DFT results

Crystal; Space group; Method; Remark; Formation energy [eV/atom]; observed
TiSn5In2O2 (titanium tin indium oxide); I4/mmm, No. 139; DFT (PBEsol); -; -0.43; -
NbSe2IBr; P-1, No. 2; rVV10; -; -0.82; -
Mg2Zn3S5 (magnesium zinc sulfide); I-4m2, No. 119; DFT (PBEsol); -; -1.05; -
Be3CdS3Se; R3m; r²SCAN+SOC; doubtful: it includes the strain energy of another functional's geometry; -0.94; -
Zn2InGa3O8; R-3m; SevenNet-0 (machine-learned potential); -; -1.72; -
ZrCuSi2 (zirconium copper silicide); P4/nmm, No. 129; r²SCAN+rVV10; -; -0.56; -
Hf2SiGeO8; I-4m2, No. 119; mBEEF; -; -3.15; -
TaRuVN3; P3; SCAN+rVV10; doubtful: it includes the strain energy of another functional's geometry; -0.66; -
La2AuCu; Pm; HSE06 hybrid DFT; -; -0.50; -
BaCaF2; R-3m; SOGGA; -; -2.87; -
Sn2Ge3Se6; C2, No. 5; r²SCAN+SOC; -; -0.25; -
CsMgAs (cesium magnesium arsenide); C2/m, No. 12; DFT-LDA; doubtful: it includes the strain energy of another functional's geometry; -0.69; -
SrSnSeO6; P312, No. 149; DFT-LDA; doubtful: it includes the strain energy of another functional's geometry; -1.94; -
BaLaPd2; P4/mmm; r²SCAN+SOC; -; -0.70; -
HgP2 (mercury phosphide); Pna21, No. 33; r²SCAN+D4+SOC; -; -0.04; -
In3Ga2AsSb4; R3m, No. 160; HSE06 hybrid DFT; -; -0.24; -
Na2Hf3ZrN6; Cm; optB88-vdW; doubtful: it includes the strain energy of another functional's geometry; -1.87; -
Si3Te4; R-3m, No. 166; N12; doubtful: it includes the strain energy of another functional's geometry; 0.13; -
MgYPt2Si2 (magnesium yttrium platinum silicide); P-3m1, No. 164; DFT-LDA; -; -0.98; -
Rb3K3Te2F2; Fmmm; DFT (PBEsol); -; -1.70; -
Rh7Ga intermetallic; Fm-3m, No. 225; DFT (PBEsol); -; -0.17; -
SnHfGe2; P3m1; HSE06 hybrid DFT; -; 0.22; -
RbCdAsF6; P312, No. 149; r²SCAN+D3(BJ)-ATM; doubtful: it includes the strain energy of another functional's geometry; -2.40; -
chalcopyrite copper gallium diselenide; -; DFT (PBEsol); -; -0.46; formation enthalpy = -316.6 kJ/mol, or -0.8203 eV/atom
TiNbAl6; Cmmm; r2SCAN meta-GGA; -; -0.46; -
BaSrSn2Se4; P2/m; HSE06 hybrid DFT; doubtful: it includes the strain energy of another functional's geometry; -1.28; -
calcium pyrovanadate; C2/m, No. 12; BLYP; doubtful: it includes the strain energy of another functional's geometry; -2.99; Ca2V2O7 (P-1): formation enthalpy = -3083 kJ/mol (298 K, Kubaschewski's thermochemical tables)
HgZn2S2Te; P3m1, No. 156; DFT-LDA; -; -0.49; -
YbPdLi4 intermetallic; F-43m, No. 216; r2SCAN meta-GGA; -; -0.08; -
V6MoRh intermetallic; Cmmm, No. 65; optPBE-vdW; -; -0.20; -
Ga3In2P4Sb; Imm2; optB88-vdW; doubtful: it includes the strain energy of another functional's geometry; -0.24; -
Pb3Zn2Te5 (lead zinc telluride); R3m, No. 160; rVV10; -; -0.35; -